First-principles data

According to GGA-PBEsol, Zr2RuPt3Si4 (P-4m2) (at 20 GPa) has a volume of 14.6 A^3/atom.
At the SevenNet-0 (machine-learned potential) level, cubic SrMn7O12 ((001) biaxial strain, ε = -1%) shows a volume of 10.6 A^3/atom.
According to GGA-PBEsol, TaHf2Cr4Mo (Pmmm, #47) has a volume of 14.8 A^3/atom.
At the HSEsol level, In2B2NAs3 (Amm2) shows a volume of 17.2 A^3/atom.
At the r²SCAN level, Ta6W (R-3, #148) shows a volume of 17.7 A^3/atom.
According to r²SCAN, CsLaSTe (R3m) (-2.4% biaxial strain in the (0001) plane) has a volume of 36.7 A^3/atom.
At the MACE-MPA-0 (machine-learned potential) level, As2Sb2Se3Te3 (Pm, #6) (remark: doubtful: it relaxed to a cell whose proportions differ from the given one's by over 8%) shows a volume of 30.5 A^3/atom.
At the HSE level, potassium hexafluoroaluminate (K3AlF6) (Fm-3m, #225) ((001) biaxial strain, ε = +2%) shows a volume of 16.6 A^3/atom.
According to SevenNet-0 (machine-learned potential), PdAu3Sn6 (P3m1, #156) ((0001) biaxial strain, ε = -2.4%) has a volume of 24.3 A^3/atom.
According to HSE06+D3, NbSCl2 (C2, #5) has a volume of 23.8 A^3/atom.
According to GGA-PBEsol, Cs2NaLi2Br5 (P1, #1) has a volume of 32.5 A^3/atom.
According to GGA-PBEsol, Sr8RuPtO12 (R-3) has a volume of 14.6 A^3/atom.
At the MACE-MPA-0 (machine-learned potential) level, ordered Mg0.8Hg0.2Te (R-3m, #166) (under 4 GPa) shows a volume of 25.3 A^3/atom.
When Ca2CuO3 (Immm) is measured, the volume is 12.56 Å³/atom (diffraction). At the WC level, dicalcium cuprate (Ca2CuO3) (Immm, #71) shows a volume of 12.3 A^3/atom.
According to LAK, YGaN2 (R-3m, #166) has a volume of 12.3 A^3/atom.
According to GGA-PBEsol, Mn4Ni5 (I4/mmm, #139) ((001) biaxial strain, ε = -3%) (remark: not the ground state) has a volume of 10.9 A^3/atom.